Simulation summary

Experimentally, bulk SnS (Pnma) has a smallest direct gap of 1.23 eV (20 K, photoreflectance). The (001) surface of SnS (tin monosulfide) (P2<sub>1</sub>2<sub>1</sub>2<sub>1</sub>) (film thickness 19.4 Å) was studied in WC, where its theoretical lowest direct bandgap equals 0.538 eV. Within r2SCAN, GaIn<sub>4</sub>PAs<sub>4</sub> (010) (Cm) (film thickness 8.4 Å) is found to have a theoretical lowest direct bandgap of 1.327 eV. Experimentally, bulk Cu2GeS3 (Cc) has a band gap of 1.59 eV (exciton photoluminescence). The (010) surface of Cu<sub>2</sub>GeS<sub>3</sub> (copper germanium sulfide) (Fdd2) (film thickness 5.6 Å) was studied in HSE06, where its theoretical lowest direct bandgap equals 1.342 eV. The (11-20) surface of KCd2Zn2As3 (R-3m) (8.4 Å film) was studied in HSE12, where its theoretical lowest direct bandgap equals 1.375 eV. Experimentally, MoWS2Se2 (alloy, P63/mmc) has an optical gap of 1.74 eV (nanostructure, UV-Vis absorbance). An ultrathin sheet of MoWS<sub>2</sub>Se<sub>2</sub> (C2/m) (2-layer-thick film) was studied in HSE06+D3, where its theoretical lowest direct bandgap equals 2.144 eV. Within PBEsol, CuYSi (11-20) (P6<sub>3</sub>/mmc) (film thickness 4.1 Å) (remark: doubtful: the gap is so narrow that the bands may be crossed or inverted) is found to have a theoretical lowest direct bandgap of 0.361 eV. The (100) surface of ZrS<sub>2</sub> (zirconium disulfide) (P2<sub>1</sub>/m) (film thickness 19.2 Å) was studied in PBEsol, where its theoretical lowest direct bandgap equals 0.925 eV. ZnCdMgTe<sub>3</sub> (010) (Imm2) (film thickness 8.9 Å) was studied in HISS, where its theoretical lowest direct bandgap equals 2.950 eV.